## rock salt europium sulfide
HSE06+D3 results
formation enthalpy: -2.47 eV per atom
experimental value: formation enthalpy = -443.5 kJ/mol (rock-salt, 298 K)

## Ba$_2$B$_6$O$_9$(OH)$_4$ (#4)
DFT (r2SCAN) results
cohesion energy: 5.90 eV per atom

## HoPt$_3$ (#221)
BLYP results
unit-cell edge length a: 4.192 Å
experimental value: a = 4.058 Å (ordered Cu3Au type)

## TbPO$_4$ (terbium phosphate) (#141)
r²SCAN+rVV10 results
stiffness matrix element C33: 387 GPa
stiffness matrix element C44: 76.5 GPa
stiffness matrix element C66: 15.6 GPa

## PrAlO3 (R-3c)
DFT (r2SCAN) results
remark: of the electrons alone, at long wavelengths
birefringence: 0.0209

## alpha-bismuth ferrite
r²SCAN+rVV10, Reuss's bound, as under hydrostatic pressure results
K$_0$: 117 GPa
experimental value: bulk modulus = 100 GPa (powder, synchrotron XRD in a diamond anvil cell at room temperature)

## CoP (cobalt monophosphide) (#62)
rVV10 results
local spin moment on Co: 0.00 μB

## CoB (cobalt monoboride) (#62)
HSE06+D3 results
volume per atom: 7.2 Å³ per atom
experimental value: volume = 7.86 Å³/atom (diffraction)

## KFeO$_2$ (potassium ferrite) (#61)
BLYP results
remark: in its own antiferromagnetic order
magnetic moment: 0.00 μ_B/atom

## NaBaP3O9 (P212121)
BEEF-vdW results
calculated VBM–CBM gap: 5.47 eV

## rock-salt RbCl (Fm-3m)
r²SCANh results
clamped-ion dielectric permittivity ε(∞): 2.21
experimental value: electronic permittivity = 2.19 (rock-salt, square of optical refractive index)

## tetragonal thallium indium ditelluride (#140)
DFT (r2SCAN) results
formation enthalpy: -0.49 eV per atom

## monoclinic samarium phosphate
hybrid DFT (HSE06) results
clamped-ion dielectric permittivity ε(∞): 3.17

## GdPdBi (#216)
LAK results
remark: in its own antiferromagnetic order
magnetic moment: 0.00 μ_B/atom

## TmZn (Pm-3m)
hybrid DFT (HSE06) results
formation enthalpy: -0.36 eV per atom

## orthorhombic europium(III) fluoride
vdW-DF2 results
volume per atom: 13.7 Å³ per atom
experimental value: volume = 12.74 Å³/atom (diffraction)